Simulation summary

| Compound | Symmetry | Case | Functional | Remark | Result | measured |
|---|---|---|---|---|---|---|
| SnSiO4 | No. 65 | - | r²SCAN | - | formation energy -2.27 eV/atom | - |
| K4P3 | No. 63 | - | GGA-PBEsol | - | volume 29.3 Å³/atom | volume = 29.86 Å³/atom (diffraction) |
| ZnBi | No. 61 | +4.5% equibiaxial strain in (001), other strain components zero | GGA-PBEsol | - | mean distance to the nearest neighbour 2.744 Å; shortest distance from Bi to its first shell of neighbours 2.813 Å; longest distance from Bi to its first shell of neighbours 3.061 Å | - |
| TiSeTe | - | isolated sheet | r²SCAN | doubtful: it includes the strain energy of another functional's geometry | formation energy -0.92 eV/atom | - |
| WN | P63/mmc | +3% biaxial strain in the (0001) plane | GGA-PBE | - | calculated band gap 0.00 eV | - |
| Lu2ScIn9 | No. 164 | (11-20)-plane biaxial strain: -0.8% | GGA-PBE | - | lattice constant a 6.446 Å; lattice constant c 7.936 Å; density 8.247 g/cm³; mean distance to the nearest neighbour 3.208 Å; shortest distance from In to its first shell of neighbours 3.200 Å; longest distance from In to its first shell of neighbours 3.282 Å | - |
| Sr2HfTiO6 | No. 87 | (110)-plane biaxial strain: +1% | MACE-MPA-0 (machine-learned potential) | - | volume 13.3 Å³/atom | - |
| Mg3ZnO4 | No. 221 | -1.2% [111] uniaxial strain | GGA-PBEsol | - | static dielectric constant 12.4 | - |
| δ-TiH2 | No. 225 | +2.4% [111] uniaxial strain, lateral dimensions fixed | PET-MAD-S 1.6 (machine-learned potential) | - | lowest optical phonon at the zone centre (negative if imaginary) 1072 cm⁻¹ | - |
| ScSnSbSe4 | - | isolated sheet | HSE06 | - | calculated smallest direct gap 1.053 eV | - |
| MgZn3S4 | No. 25 | (001)-plane biaxial strain: +1% | GGA-PBE | - | lattice constant a 3.931 Å; lattice constant b 7.871 Å; lattice constant c 5.441 Å; density 3.440 g/cm³; mean distance to the nearest neighbour 2.376 Å; shortest distance from Zn to its first shell of neighbours 2.358 Å | - |
| LiOsO3 | R-3c | - | GGA-PBEsol | - | density of states within about 0.2 eV of the Fermi level 0.535 states/eV per atom; shear modulus (Hill average) 89.46 GPa; Young's modulus (Hill average) 231.6 GPa; elastic constant C11 337.4 GPa; elastic constant C12 123.1 GPa; elastic constant C13 140.6 GPa | - |
| CdGeTeSe | No. 187 | - | rev-vdW-DF2 | - | formation energy -0.12 eV/atom | - |
| VTiCN | No. 160 | -1.5% [0001] uniaxial strain | GFN1-xTB (tight binding) | - | energy relative to the unstrained cell 1.710 meV/atom; uniaxial stress, positive in tension -3.965 GPa | - |
| 10H-ZnS | - | +1.5% equibiaxial strain in (0001), other strain components zero | GGA-PBEsol | - | mean distance to the nearest neighbour 2.336 Å; shortest distance from Zn to its first shell of neighbours 2.335 Å; longest distance from Zn to its first shell of neighbours 2.347 Å | - |
| NiSi3P4 | No. 121 | (110)-plane biaxial strain: +0.75% | SevenNet-l3i5+D3(BJ) (machine-learned potential) | - | energy relative to the unstrained cell 0.726 meV/atom; mean in-plane stress, positive in tension 0.916 GPa | - |
| CaAgGaSb2 | P3m1 | - | GGA-PBEsol | - | volume 26.1 Å³/atom | - |
| PbSi3C4 | P-43m | - | GFN1-xTB (tight binding) | - | hole mass (harmonic mean over directions) 1.267 m_e; shear modulus (Hill average) 111.0 GPa; Young's modulus (Hill average) 276.2 GPa; highest zone-centre vibration of the computed cell 688.2 cm⁻¹; energy relative to the Amm2 order -20.40 meV/atom | - |
| stannite Cu2HgSiTe4 | I-42m | -3.6% biaxial strain in the (001) plane | r²SCAN | - | volume 27.2 Å³/atom | - |
| CsMo2N6 | No. 227 | under 7.5 GPa pressure | GGA-PBE | - | calculated band gap 0.00 eV | - |
| Li2Fe3NbO8 | R-3m | - | revPBE | not the ground state | density of states within about 0.4 eV of the Fermi level 0.331 states/eV per atom; spin polarisation near the Fermi level 0.19 %; largest spin moment on one atom 3.959 μB | - |
| cubic SrZrO3 | Pm-3m | - | GGA-PBEsol | - | volume 14.1 Å³/atom | SrZrO3 (Pnma): volume = 13.79 Å³/atom (diffraction) |
| NbSnS4 | - | isolated sheet | PBEsol+SOC | - | work function 5.68 eV | - |
| AgCu2AuSn2 | No. 107 | - | GGA-PBEsol | - | lattice constant a 4.114 Å; lattice constant c 12.62 Å; density 10.41 g/cm³; mean distance to the nearest neighbour 2.670 Å | - |